First-principles data

Ca2HfSnPN3 (Pm) / r2SCAN / V/N 15.7 Å^3/atom
Al$_{3}$Pt$_{5}$ (#55) / PET-OMAD-S (machine-learned potential) / V/N 14.4 Å^3/atom
TaNbGe (#129) / PET-OMat-S (machine-learned potential) / V/N 17.5 Å^3/atom
Al$_{3}$InN$_{2}$As$_{2}$ (#8), under 6 GPa / PBEsol / V/N 16.0 Å^3/atom
Ni$_{6}$BBi$_{2}$ (#225), uniaxial [110] strain of -1% / r2SCAN / V/N 13.0 Å^3/atom
1T-platinum disulfide / GFN1-xTB (tight binding) (remark: doubtful: it relaxed to a cell whose proportions differ from the given one's by over 8%) / V/N 16.1 Å^3/atom [observed: volume = 18.26 Å³/atom (diffraction)]
C$_{10}$H$_{8}$Cl$_{2}$F$_{2}$N$_{2}$Pt (#2), under 0.5 GPa / r²SCAN+D3(BJ) / V/N 11.1 Å^3/atom [observed: C10H8Cl2F2N2Pt (P-1) at ambient pressure: volume = 11.95 Å³/atom (150 K, diffraction)]
Cr$_{2}$Hf$_{5}$N$_{3}$ (#166) / r2SCAN / V/N 14.7 Å^3/atom